DFT results

platinum (Pt) (space group R-3m) / DFT-PBEsol / Debye temperature derived from elastic moduli: 227.0 K; vs observed: Pt (fcc, Fm-3m): Debye temperature = 234 K (bulk value)
SnCd4S3Se2 (space group C2/m) / PET-OMat-S (machine-learned potential) / lowest zone-center optical phonon frequency (negative if imaginary): 11.70 1/cm
NaScAs2O7 (space group C2), -1% equibiaxial strain in (001) / PBE0-1/3 / calculated electronic band gap: 7.51 eV
KLaSb (space group Imm2), under 6 GPa pressure / DFT-r2SCAN / calculated electronic band gap: 0.00 eV
InGaO3 II / DFT-PBEsol / cell volume per atom: 11.6 Å³/atom; vs observed: volume = 11.42 Å³/atom (diffraction)
ordered ZnSe0.8Te0.2 (space group R3m) / DFT-HSE06 / calculated electronic band gap: 1.48 eV
Sn4S2OSe3Te2 (space group Pm), +2.4% equibiaxial strain in (001) / rev-vdW-DF2 / mean density of states in a window of roughly ±0.4 eV centred on EF: 0.292 states/eV per atom / E_strained − E_unstrained: 8.992 meV/atom / avg. in-plane stress (+ = tension): 2.245 GPa
Cr7Ge (space group Pm-3) / DFT-HSE06 / K0: 273 GPa
magnesium acetylide (MgC2) (space group P4_2/mnm), +1.5% equibiaxial strain in (110) / PET-MAD-S 1.6 (machine-learned potential) / E_strained − E_unstrained: 3.515 meV/atom / avg. in-plane stress (+ = tension): 2.801 GPa
Li8Hg (space group I4/mmm) / HSE12s / calculated electronic band gap: 0.00 eV
arsenic monosulfide (AsS) (space group P-3m1) / evGW@r2SCAN (remark: doubtful) / calculated electronic band gap: 0.45 eV; vs observed: AsS (P21/c): band gap = 2.4 eV (single crystal, photoconductivity threshold)
langasite-type La3Ga5SnO14, -3% equibiaxial strain in (0001) / DFT-r2SCAN / E_strained − E_unstrained: 17.80 meV/atom / avg. in-plane stress (+ = tension): -7.098 GPa
Fe2Ni (space group Cmcm) / PET-OMat-S (machine-learned potential) / formation energy: 0.01 eV/atom
Al5GaPBi2Sb3 (space group Cm) / DFT-r2SCAN / cell volume per atom: 28.6 Å³/atom
PbH3Br (space group Cmc2_1) / r2SCAN-L (remark: doubtful: it includes the strain energy of another functional's geometry) / formation energy: 0.10 eV/atom
KAsHf2O6 (space group Amm2) / r2SCAN+rVV10 (remark: doubtful: it includes the strain energy of another functional's geometry) / formation energy: -2.89 eV/atom
La3Al2In4 (space group C2/m) / DFT-HSE06 / formation energy: -0.61 eV/atom
ReVS4 (space group R3m) / rev-vdW-DF2 / formation energy: -0.75 eV/atom
α-krypton difluoride (space group I4/mmm) / HSE06+D3(BJ) / calculated electronic band gap: 5.02 eV
Sn2PtSe6 (space group P-3m1), with the lattice vectors of Sn2PtS6 / BEEF-vdW / Voigt–Reuss–Hill shear modulus: 18.83 GPa / E_VRH: 49.02 GPa / single-crystal elastic constant C11: 137.0 GPa / single-crystal elastic constant C12: 46.47 GPa / single-crystal elastic constant C13: 19.66 GPa
CsO2Cl (space group Cmcm), +1.5% equibiaxial strain in (100) / DFT-r2SCAN / electron band mass: 0.81 m₀
C22H14N2 (space group P2_1/c) / DFT (LDA) / cell volume per atom: 8.5 Å³/atom; vs observed: volume = 9.59 Å³/atom (293 K, diffraction)
MgZnSn2As4 (space group Ama2) / MS-PBEl (remark: doubtful: it includes the strain energy of another functional's geometry) / relative energy vs. I-4 ordering: 29.80 meV/atom
SrLiP (space group P6_3/mmc) / DFT-HSE06 / calculated minimum direct energy gap: 2.181 eV
ScAl2Ga2N5 (space group C2) / DFT-HSE06 / E − E(Imm2 order, 40% unlike pairs): 3.535 meV/atom
digallium pentatelluride (Ga2Te5) (space group I4/m), [100] axis strained by +3%, remaining dimensions unchanged / DFT-HSE06 (remark: doubtful) / harmonic average of the effective mass of holes over crystal directions: 0.412 m₀
CoNi2Si6 (space group I4/mmm) / WC / calculated electronic band gap: 0.00 eV
NaGaBi (space group C2/m) / DFT (LDA) / mean density of states in a window of roughly ±0.2 eV centred on EF: 0.128 states/eV per atom
Zr6MnNi (space group I4/mmm) / MACE-MPA-0 (machine-learned potential) / cell volume per atom: 19.8 Å³/atom
Ti6Zn2C (space group Fm-3m) / DFT-PBEsol / cell volume per atom: 14.7 Å³/atom
KNaSe (space group P4/nmm) / MACE-MPA-0 (machine-learned potential) / formation energy: -1.12 eV/atom
CuAl3As2Te2 (space group P-4m2) / DFT-r2SCAN / Voigt–Reuss–Hill shear modulus: 33.67 GPa / E_VRH: 86.33 GPa / single-crystal elastic constant C11: 121.0 GPa / single-crystal elastic constant C12: 27.99 GPa / single-crystal elastic constant C13: 50.10 GPa